Calculated properties

compound; space group; case; method; remark; average volume per atom [Å³/atom]; lab value
Lu₂Sc₂InN₅; No. 160; -; r2SCAN+D3(BJ); -; 12.3; -
Cd₃SbBr₃; No. 6; -; GGA-PBEsol; -; 36.8; -
pyrite-type SnO2; Pa-3; +0.5% uniaxial strain along [111]; r²SCAN; -; 11.1; unstrained SnO2 (P42/mnm): volume = 11.91 Å³/atom (diffraction)
Heusler TiCo₂Al; -; -; SevenNet-0 (machine-learned potential); -; 12.4; -
CdPd₅As; No. 123; -; r²SCAN; -; 16.1; -
ZnAl₂Te₄; No. 227; -; r²SCAN; -; 27.5; -
LiHgCl₃; No. 12; -; PET-OMat-S+D3(BJ) (machine-learned potential); -; 24.5; -
ordered NbSe₀.₇₅S₀.₂₅; No. 187; -; HSE12s+SOC; -; 16.9; -
LaSb₂O₄I; No. 123; -; SevenNet-0 (machine-learned potential); -; 18.8; -
AgGeP2; I-42d; -; GGA-PBEsol; -; 20.7; -
CaMgSi; No. 186; -; GGA-PBEsol; -; 22.2; CaMgSi (Pnma): volume = 22.93 Å³/atom (296 K, diffraction)
ZrTa₂C; No. 65; -; SG4; -; 15.9; -
MgZrAu2Si2; P-6m2; -; r²SCAN; -; 17.5; -
Ni3Sn-type MoRh₃; -; -; HSE; -; 13.7; volume = 14.02 Å³/atom (diffraction)
TiCoSi; P-62m; -; LDA; -; 12.2; -
BaN₆; No. 11; -; r²SCAN; -; 16.2; -
In₂Ga₂P₃Sb; No. 35; -; PET-OMat-S (machine-learned potential); -; 25.8; -
PdAl₂; No. 225; -; rSCAN; -; 17.1; -
Cs₂KLuCl₆; No. 225; -; TPSS; doubtful: the result may have an error that comes from the set-up or the analysis; 33.7; -
KInSTe; Cc; -; r2SCAN+SOC; -; 34.4; -
LaRh2Pt3; Cmmm; -; GGA-PBEsol; -; 17.7; -
CaAl2Si2-type BaCd₂As₂; -; P = 1 GPa; GGA-PBEsol; -; 26.2; -
La₃SbBiAs; No. 15; P = 1.5 GPa; LDA; -; 31.1; -
SnZr₂Se₃S₃; No. 1; -; rVV10; -; 25.3; -
HfZr₅Rh₄Cu₂; No. 107; -; r2SCAN+rVV10; -; 17.3; -
MgCd₂WN₄; No. 121; -; SOGGA; -; 14.3; -
ordered Ge₀.₅Si₀.₅O₂; No. 65; -; r²SCAN; -; 8.5; -
Ru₃As₁₀P₂; No. 2; -; r²SCAN; -; 18.5; -
CuGaAl; No. 216; -; r²SCAN; -; 15.6; -
ZnHg3Se2Te2; Cmm2; -; HSE; -; 30.6; -
AlGa₃N₂As₂; No. 156; P = 4 GPa; SevenNet-l3i5 (machine-learned potential); -; 15.9; -
BaCaNiSbO₆; No. 216; -; r²SCAN; -; 12.2; -